Simulation summary

According to PBE, an atomically thin sheet of SSeW [P-3m1] (4L) has a calculated E_g (direct) of 1.667 eV. In the lab, SSeW (alloy, P63/mmc) shows an optical gap of 1.77 eV (1 layer, micro-photoluminescence peak). At the MACE-MPA-0 (machine-learned potential) level, rutile CoF2 shows a cell volume per atom of 12 Å³/atom. In the lab, it shows a volume of 11.68 Å³/atom (diffraction). According to SCAN, LaYNb2O8 [P2] has a directionally averaged hole effective mass (harmonic mean) of 1.982 mₑ. According to PBE, a neutral vacant Ca site (Vac_Ca) (6-fold site) in BCa3N3 [P4/mmm] (28 atoms/cell) has an average outward displacement of the defect's nearest neighbors of 0.155 angstrom and a largest displacement of a host atom of 0.179 angstrom. According to PBE, AlCHfNb [P-3m1] has a DOS near E_F (about ±0.4 eV) of 0.350 states/eV per atom. According to PBE, Cu2O [Pn-3m] has an a of 4.309 angstrom, a crystal density of 5.941 g/cm3, a mean nearest-neighbour distance of 1.866 angstrom and a shortest interatomic distance d_min of 1.866 angstrom. Experiment gives it a = 4.27 Å and a density of 6 g/cm³ (cubic, 298 K). According to r2SCAN+rVV10, the InSe2Tl (101) surface [I4/mcm] (7.6 Å thick film) has a CBM depth below vacuum of 3.5 eV. At the PBE level, the delafossite AgAlO2 (11-20) surface [R-3m] (7.3 Å thick film) shows an ionization energy of 5.2 eV. According to r2SCAN+rVV10, the Ag2GaInSe4 (100) surface [I-4] (15.0 Å thick film) (remark: doubtful: it includes the strain energy of another functional's geometry) has a γ_surf of 0.7 J m⁻². According to r²SCAN, the Ge5Si (010) surface [Imm2] (18.2 Å slab, dangling bonds saturated with H) has a calculated E_g (direct) of 1.115 eV. According to r²SCAN, the Au4Ti (110) surface [I4/m] (13.7 Å thick film) has a DOS near E_F (about ±0.2 eV) of 0.497 states/eV per atom. According to LDA, a Cd dopant on a Cu site (Cd_Cu) (site 4 of 4) in Cu7Pd [Pmmm] (3.57% Cd-doped) has a DOS near E_F (about ±0.4 eV) of 0.293 states/eV per atom. At the PBE level, a neutral vacant Ge site (Vac_Ge) (next to 3 Fe and 6 Hf) in FeGeHf [P31m] (27 atoms/cell) (remark: doubtful) shows a DOS near E_F (about ±0.4 eV) of 0.752 states/eV per atom, a spin polarization P close to the Fermi level of -8.62 %, a total spin moment per cell of 1.768 μB and a maximum local spin moment of 1.127 μB. According to PBEsol, the Al2GaNi2 (11-20) surface [P3m1] (8.0 Å thick film) has a γ_surf of 1.8 J m⁻². According to HSE06@PBE, the GeO8SiSn2 (100) surface [Cmm2] (9.6 Å thick film) has a CBM depth below vacuum of 5.8 eV. At the SevenNet-l3i5 (machine-learned potential) level, GeMgO6SnZn [R3] shows a ΔE_f of -1.8 eV/atom.